{"formula": "Pb2TiO(SeO3)2ClF", "sg": "P21", "case": "(10-2)-oriented surface", "xc": "r2SCAN+rVV10", "E_surf [J/m²]": 0.5}
{"formula": "natroxalate (sodium oxalate)", "xc": "derived from diffusion Monte Carlo on cohesion (with LDA's fixed nodes) and from the RPA on formation and cohesion (on r2SCAN's orbitals)", "RPA underbinding in the cohesive energy [eV/atom]": 0.23}
{"formula": "Ba2Cu3O5", "sg": "Cmmm", "xc": "r²SCAN", "B0 [GPa]": 105}
{"formula": "CaAuAs", "sg": "P63/mmc", "case": "(11-24) surface", "xc": "r2SCAN+rVV10", "E_surf [J/m²]": 0.9}
{"formula": "arsenic pentasulfide", "sg": "Fdd2", "case": "(110)-oriented surface", "xc": "r2SCAN+rVV10", "remark": "perhaps lowered by a distortion", "E_surf [J/m²]": 0.3}
{"formula": "Ir2O3", "sg": "R-3c", "xc": "HSE", "theoretical band gap Eg [eV]": 2.6}
{"formula": "Rb2LiSbCl6", "sg": "Fm-3m", "xc": "AFQMC on cohesion (against r2SCAN)", "ΔE_coh (AFQMC − DFT) [eV/atom]": 0.08}
{"formula": "C13H7NF4", "sg": "P-1", "case": "(013)-oriented surface", "xc": "r2SCAN+rVV10", "E_surf [J/m²]": 0.1}
{"formula": "S", "sg": "R-3", "xc": "AFQMC on cohesion (against r2SCAN+rVV10)", "ΔE_coh (AFQMC − DFT) [eV/atom]": -0.05}
{"formula": "LaNiGe3", "sg": "I4mm", "case": "(100)-oriented surface, non-spin-polarized", "xc": "r²SCAN", "E_surf [J/m²]": 0.9}
{"formula": "Ca4Bi2O", "sg": "I4/mmm", "xc": "HSE", "theoretical band gap Eg [eV]": 1.4}
{"formula": "CaMg7Si8O24", "sg": "P1", "xc": "r²SCAN", "modulus of rigidity (G) [GPa]": 70, "E [GPa]": 172}
{"formula": "Ta3NiB3", "sg": "Cmcm", "xc": "a search for other structures (r2SCAN, from learned potentials' guesses)", "energy difference E(lowest other structure found) − E(crystal) [meV per atom]": 99}
{"formula": "Y11Rh4In9", "sg": "Cmmm", "xc": "r²SCAN", "volume [Å^3/atom]": 24}
{"formula": "CoSn4", "sg": "Ccce", "xc": "r²SCAN", "ρ [g cm⁻³]": 7.92, "energy relative to competing phases [meV per atom]": 87, "E_coh [eV/atom]": 3.47, "electronic density of states at the Fermi level N(EF) [per eV per atom]": 0.38}
{"formula": "MnVO4", "sg": "Cmcm", "xc": "r2SCAN+U", "B0 [GPa]": 104}
{"formula": "MgMo2O5", "sg": "Cmcm", "case": "(110)-oriented surface", "xc": "r²SCAN", "E_surf [J/m²]": 0.8}
{"formula": "C4N4S3", "sg": "Pbcn", "case": "(110) surface", "xc": "r2SCAN+rVV10", "E_surf [J/m²]": 0.1}
{"formula": "iron diarsenide", "sg": "Pnnm", "experimental value": "band gap 0.22 eV (298 K)", "xc": "HSE", "theoretical band gap Eg [eV]": 1.3}
{"formula": "InAl2N3", "sg": "Cmc21", "xc": "HSE", "theoretical band gap Eg [eV]": 3.5}
{"formula": "cobalt titanate", "sg": "R3c", "experimental value": "CoTiO3 (R-3): formation enthalpy -1208 kJ/mol, or -2.503 eV/atom (298 K, Kubaschewski's thermochemical tables)", "xc": "r2SCAN+U", "formation energy [eV/atom]": -2.5}
{"formula": "SmMn2Ge2", "sg": "I4/mmm", "case": "double counting: fixed, kelvin: 600", "xc": "PBEsol+DMFT at 600 K with a fixed double counting, paramagnetic", "remark": "4f levels left out; 4f moments left out", "DMFT bandgap Eg in the PM phase [eV]": 0.0, "largest persistent on-site moment along one axis in the paramagnetic DMFT solution [μ_B]": 3.10, "highest DMFT-calculated instantaneous local moment along the quantization axis [μ_B]": 3.40}
{"formula": "K2SnTe4", "sg": "P21/c", "xc": "HSEsol", "theoretical minimum vertical gap between the valence and conduction bands [eV]": 1.72, "ρ [g cm⁻³]": 4.29, "energy relative to competing phases [meV per atom]": 28}
{"formula": "kesterite Cu2BeSnSe4", "xc": "r²SCAN", "volume [Å^3/atom]": 22}